Calculated properties

Q: What does BLYP give for orthorhombic Ca2YTaF12 in C222, No. 21 (remark: doubtful)?
A: The hole eff. mass (directional harmonic avg.) is 5.091 m_0.

Q: What does SCAN give for trigonal Pt2Al3 in P-3m1, No. 164 (at 16 GPa)?
A: The atomic volume is 14.4 Å^3/atom.

Task: estimate the AM05 result for trigonal LiMgGa2Ge2 in P3m1, No. 156.
Answer: atomic volume 18.2 Å^3/atom

Q: What does DFT-PBEsol give for cubic FeNi2Te4 in Fd-3m, No. 227?
A: The density ρ is 7.866 g/cm³, the mean NN distance is 2.432 Å, the a-axis length is 10.49 Å and the Te-site bond length averaged over the 4 nearest neighbours is 2.516 Å.

Task: estimate the DFT (LDA) result for half-Heusler HfCoBi (remark: without LO-TO splitting).
Answer: highest Γ-point phonon frequency 227 cm⁻¹

Task: estimate the DFT-PBEsol result for Ba2SnTiO6 in P4/mmm.
Answer: atomic volume 13.3 Å^3/atom

Q: What does DFT-PBE give for Ni2MnGe in Fm-3m (on the lattice of Ni2MnSn)?
A: The calculated E_gap is 0.00 eV.

Task: estimate the GW (G0W0@PBE) result for cinnabar HgTe in P3121.
Answer: calculated E_gap 0.70 eV
In experiments on HgTe (F-43m), the band gap is 0.0 eV (300 K).

Task: estimate the DFT-PBEsol result for hexagonal AcI3 in P63/m, No. 176.
Answer: hole eff. mass (directional harmonic avg.) 0.673 m_0

Q: What does DFT-r2SCAN give for YGaAl2N4 in C2/m (-0.5% uniaxial strain along [100])?
A: The atomic volume is 10.2 Å^3/atom.

Task: estimate the DFT-r2SCAN result for orthorhombic SnSi11 in C222, No. 21.
Answer: a-axis length 2.717 Å, cell parameter along the b axis 6.857 Å, unit-cell edge length c 21.00 Å, density ρ 3.630 g/cm³, mean NN distance 2.494 Å and shortest Sn–neighbor distance in the first coordination shell 2.717 Å

Task: estimate the LAK result for cubic PbSrHfTiO6 in F-43m, No. 216 (remark: doubtful: it includes the strain energy of another functional's geometry).
Answer: enthalpy of formation -3.19 eV/atom

Task: estimate the GLLB-SC result for WMoTe4 in P-3m1 (+1.6% biaxial strain in the (0001) plane, other dimensions held).
Answer: conduction-band effective mass 0.77 m_0

Task: estimate the RPBE result for trigonal TiVNbN3 in P3m1, No. 156.
Answer: electronic DOS in a window of about ±0.2 eV centered on the Fermi energy 0.574 states/eV per atom

Task: estimate the DFT-r2SCAN result for In5PAs2Sb2 in R3m.
Answer: enthalpy of formation -0.29 eV/atom

Task: estimate the PBE+D3 result for trigonal Al2B2N3Sb in P3m1, No. 156.
Answer: electronic DOS in a window of about ±0.4 eV centered on the Fermi energy 0.110 states/eV per atom

Task: estimate the r²SCAN+SOC result for InAl2As2Bi in P3m1.
Answer: enthalpy of formation -0.28 eV/atom

Q: What does PBE+D3(BJ) give for rhombohedral Nb3Br8 in R-3m, No. 166 (+2% biaxial strain in the (0001) plane, other dimensions held)?
A: The strain energy is 7.141 meV/atom and the mean in-plane stress σ_∥ (positive = tensile) is 2.294 GPa.

Task: estimate the PBE+D3(BJ) result for trigonal In8TeS3Se4 in P3m1, No. 156.
Answer: enthalpy of formation -0.47 eV/atom

Task: estimate the TASK result for zincblende BP.
Answer: conduction-band effective mass 0.29 m_0
When BP (F-43m) is measured, the electron mass is 0.67 m_e (zincblende, 300 K).

Q: What does DFT-PBE give for rhombohedral Mn3TeO6 in R-3, No. 148 (-1% biaxial strain in the (0001) plane) (remark: not the ground state)?
A: The magnetic moment per atom is 1.50 μB per atom.

Q: What does DFT-r2SCAN give for SiGe3O8 in C2 (+2% uniaxial strain along [010])?
A: The atomic volume is 14.7 Å^3/atom.

Task: estimate the MACE-MPA-0 (machine-learned potential) result for monoclinic Te2PbO6 in P21/c, No. 14 (remark: doubtful: it relaxed to a cell whose proportions differ from the given one's by over 8%).
Answer: G_Hill 19.23 GPa, Hill Young's modulus E_H 47.36 GPa, ν_H 0.232, longitudinal wave velocity of the polycrystalline aggregate 3.086 km/s, transverse sound velocity v_t of the polycrystalline aggregate 1.823 km/s and elastic Debye temperature θ_D 230.3 K

Task: estimate the DFT-r2SCAN result for cubic SnO2 in Fd-3m, No. 227.
Answer: calculated E_gap 2.60 eV
In experiments on SnO2 (phase not stated), the band gap is 3.5 eV (before swift heavy ion irradiation).

Q: What does revPBE give for anatase TiO2 in I41/amd?
A: The wavenumber of the lowest-lying optical phonon at the Brillouin zone centre (negative if imaginary) is 83.23 cm⁻¹.

Task: estimate the DFT-PBEsol result for trigonal Sc3InGa2N6 in P3m1, No. 156.
Answer: wavenumber of the lowest-lying optical phonon at the Brillouin zone centre (negative if imaginary) 74.14 cm⁻¹, orientationally averaged electronic relative permittivity ε_r,∞ 9.573 and n_∞ (orientational average) 3.094

Q: What does DFT-PBE give for rock-salt LaSb in Fm-3m (+1% biaxial strain in the (001) plane)?
A: The wavenumber of the lowest-lying optical phonon at the Brillouin zone centre (negative if imaginary) is 108.9 cm⁻¹.

Task: estimate the SevenNet-0 (machine-learned potential) result for cubic Ba2NiMoSe6 in Fm-3m, No. 225.
Answer: atomic volume 25.9 Å^3/atom

Task: estimate the DFT-PBEsol result for Ba2CuWO6 in I4/m.
Answer: atomic volume 13.2 Å^3/atom
In the lab, it shows a volume of 13.37 Å³/atom (diffraction).

Q: What does DFT-r2SCAN give for monoclinic PdPtTe2Se2 in P2/m, No. 10 (remark: doubtful: it includes the strain energy of another functional's geometry)?
A: The enthalpy of formation is -0.34 eV/atom.

Task: estimate the DFT-r2SCAN result for hexagonal AgAuNi2O4 in P63/mmc, No. 194.
Answer: largest atomic spin magnetic moment 1.170 Bohr magnetons

Task: estimate the PET-MAD-S 1.6 (machine-learned potential) result for CsCl-type TiNi (at 7.5 GPa).
Answer: H − H(P-6m2) -221.2 meV/atom